Calculated properties

NbS2Cl2 [C2/m], -1.6% uniaxial strain along [100] | r²SCAN+D3(BJ) | hole mass (harmonic mean over directions): 2.297 m_e | energy relative to the unstrained cell: 1.369 meV/atom | uniaxial stress, positive in tension: -1.156 GPa
orthorhombic BaSrHfTiO6 [Pmm2] | DFT (LDA) | volume: 12.8 Å³/atom
orthorhombic tungsten molybdenum silicide W2MoSi6 [C222], under uniaxial strain of -1.5% in the [001] direction | DFT-PBEsol | lowest optical phonon at the zone centre (negative if imaginary): 158.0 cm⁻¹
orthorhombic intermetallic CoPt2Ni [Cmmm], +2% (010) biaxial strain, out-of-plane dimension fixed | DFT-PBEsol | magnetic moment: 0.89 μB/atom
hexagonal intermetallic PtAu [P-6m2], under uniaxial strain of -1% in the [0001] direction | PET-OMat-S (machine-learned potential) | energy relative to the unstrained cell: 0.795 meV/atom | uniaxial stress, positive in tension: -1.540 GPa
monoclinic yttrium manganese oxide YMn2O4 [C2/c] | PW91 (remark: not the ground state) | largest spin moment on one atom: 4.561 μB
hexagonal lanthanum indium germanide LaInGe [P-6m2] | PBEsol+SOC | density of states within about 0.2 eV of the Fermi level: 0.289 states/eV per atom | mean Fermi velocity: 4.754 10⁵ m/s
orthorhombic MoReS2Te2 [Imm2], +2.4% (001) biaxial strain, out-of-plane dimension fixed | DFT-PBEsol | density of states within about 0.4 eV of the Fermi level: 0.447 states/eV per atom | energy relative to the unstrained cell: 11.12 meV/atom | mean in-plane stress, positive in tension: 3.281 GPa
PbSi2C3 [P3m1], at 6 GPa | DFT-PBEsol | volume: 12.3 Å³/atom
CsPbI3 [P4/mbm], +2% biaxial strain in the (001) plane | PBE0@PBE | computed band gap: 2.94 eV
hexagonal silver tin nitride AgSnN [P6_3mc], in the NaSnN lattice | DFT (LDA) (remark: doubtful) | density of states within about 0.2 eV of the Fermi level: 0.048 states/eV per atom
HgFeF5 [C2/c] | DFT-r2SCAN | magnetic moment: 0.00 μB/atom
orthorhombic Pb4S2SeTe [Cmmm], under uniaxial strain of -1% in the [010] direction | DFT-PBE (remark: doubtful: the gap is so narrow that the bands may be crossed or inverted) | computed smallest direct gap: 0.117 eV
KNbO3 [P4mm], +1.6% uniaxial strain along [100] | DFT-PBE | energy relative to the unstrained cell: 2.865 meV/atom | uniaxial stress, positive in tension: 4.261 GPa
beta-GaAlO3 [C2/m] | GLLB-SC | hole mass (harmonic mean over directions): 5.125 m_e
Zr5VC4 [P-3m1] | DFT-PBE | density of states within about 0.2 eV of the Fermi level: 0.317 states/eV per atom
rock salt CdTe, in the HgTe lattice | PW91 | computed band gap: 0.00 eV [measured: unstrained CdTe (F-43m): band gap = 1.4 eV (298 K, direct)]
molybdenum selenide MoSe2, atomically thin sheet, uniaxial ΔL/L0 = +2.4% along the in-plane direction orthogonal to a shortest lattice vector | rSCAN | electron affinity: 4.23 eV
CsRbSn2Cl6 [P4/mmm] | PET-OMat-S (machine-learned potential) | lowest optical phonon at the zone centre (negative if imaginary): -34.83 cm⁻¹
In4PSb3 [Cm], +1.6% biaxial strain in the (010) plane | DFT-PBEsol | longest distance from In to its first shell of neighbours: 2.899 Å | strain normal to the (010) plane: -1.064 %
hexagonal FeNbS2Se2 [P-6m2] | rVV10 | density of states within about 0.2 eV of the Fermi level: 0.708 states/eV per atom | spin polarisation near the Fermi level: -16.71 % | largest spin moment on one atom: 1.631 μB
cubic intermetallic Li2RhGa [F-43m], ε_biax = -1.5% in the (001) plane | PET-OMat-S (machine-learned potential) | volume: 13.4 Å³/atom [measured: unstrained Li2RhGa (F-43m): volume = 13.72 Å³/atom (diffraction)]
cubic SrTiO3, under uniaxial strain of +1.6% in the [110] direction | DFT-PBEsol | energy relative to the unstrained cell: 2.605 meV/atom | uniaxial stress, positive in tension: 4.479 GPa
Cs2Ni2Cl3I3 [Cm], +1% uniaxial strain along [001] | DFT-HSE06 | largest spin moment on one atom: 1.601 μB